{"formula": "Cs3W2Br9", "sg": "R3m", "xc": "r²SCAN+rVV10", "largest local moment [μ_B]": 1.88, "magnetisation μ_0M [T]": 0.15}
{"formula": "α-gold monoselenide", "xc": "r²SCAN+rVV10", "cell volume per atom [Å³/atom]": 23.5, "expt.": "volume = 23.11 Å³/atom (diffraction)"}
{"formula": "LiLuS2", "sg": "R-3m", "xc": "HSE06", "cell volume per atom [Å³/atom]": 19.5}
{"formula": "K2RhO2", "sg": "Immm", "xc": "HSE06", "calculated bandgap [eV]": 1.89}
{"formula": "MgMnVSe3", "sg": "P3m1, no. 156", "xc": "r²SCAN+rVV10", "largest local moment [μ_B]": 4.37, "magnetisation μ_0M [T]": 0.00, "energy by which FM order is favored over the best competing order [meV per magnetic atom]": -49}
{"formula": "BaMn2ThO6", "sg": "P4/mmm, no. 123", "xc": "r2SCAN", "largest local moment [μ_B]": 3.32, "magnetisation μ_0M [T]": 0.77, "absolute DOS spin polarization at E_F [%]": 100, "energy by which FM order is favored over the best competing order [meV per magnetic atom]": 82}
{"formula": "Li2H2SeS", "sg": "Pma2, no. 28", "xc": "r²SCAN+rVV10", "E_f [eV/atom]": -0.80}
{"formula": "AgAl3S5", "sg": "P1", "xc": "G0W0 with the Bethe-Salpeter equation (from r²SCAN)", "G0W0-BSE energy of the first direct exciton [eV]": 4.12, "calculated excitonic binding energy entering the optical bandgap [eV]": 0.29}